Computed values

| crystal | symmetry | system | method | remark | result | expt. |
|---|---|---|---|---|---|---|
| CaAl3SiN5(20-1) | P21 | - | DFT (r2SCAN) | - | surface energy 1.89 J/m² | - |
| Cr2Al | I4/mmm | - | DFT (r2SCAN) | - | largest atomic moment 2.37 μB; magnetisation 0.00 T; size of the spin polarisation at Fermi level 0.00 %; lead of parallel spins over the best other order -276 meV per magnetic atom | ordered moment = 1.06 μB (tetragonal MoSi2 type, for Cr, 298 K, powder neutron diffraction) |
| KLuTe2 | R-3m | (10-11) surface | DFT (r2SCAN) | - | surface energy 0.43 J/m² | - |
| Mg5RhPd5Pb | Pmmm | (001) surface | DFT (r2SCAN) | - | surface energy 0.67 J/m² | - |
| GeSi9 | P-4 | - | hybrid DFT (HSE06) | - | calculated band gap 1.11 eV | - |
| Ca2BeP2 | Ibam | - | hybrid DFT (HSE06) | - | calculated least direct gap 1.79 eV | - |
| KBa4Sr3Bi3Te3(4-3-11) | R3 | - | r2SCAN+rVV10 | - | surface energy 0.59 J/m² | - |
| Zr3O | P321 | - | DFT (r2SCAN) | - | volume 18.0 Å³ per atom | Zr3O (R-3c): volume = 17.83 Å³/atom (diffraction) |
| Ni5Sb4O15 | P-3 | - | DFT (r2SCAN) | - | formation energy -1.38 eV per atom | - |
| ordered Mg0.5Zn0.5BeTe2 | Pc | - | a search for surface states (r2SCAN) | may differ on a face or cut of like energy | calculated semilocal surface band gap 2.39 eV | - |
| Nd3Si6N11 | P4bm | - | HSEsol | - | density 5.18 g/cm³; energy above competing phases -55 meV/atom | - |
| Bi2Cr5O18 | P1 | - | r2SCAN+rVV10 | - | formation energy -1.67 eV per atom | - |
| LaBiSe(111) | P4/nmm | - | r2SCAN+rVV10 | - | surface energy 0.69 J/m² | - |
| AgSb2Se6(0001) | P-31m | - | r2SCAN+rVV10 | - | surface energy 0.21 J/m² | - |
| Zn2GaO2(BO3) | Pbam | - | hybrid DFT (HSE06) | - | volume 9.6 Å³ per atom | - |
| Be2Sn3Se3S3Cl4 | P-1 | - | DFT (r2SCAN) | - | magnetic moment 0.00 μB per atom | - |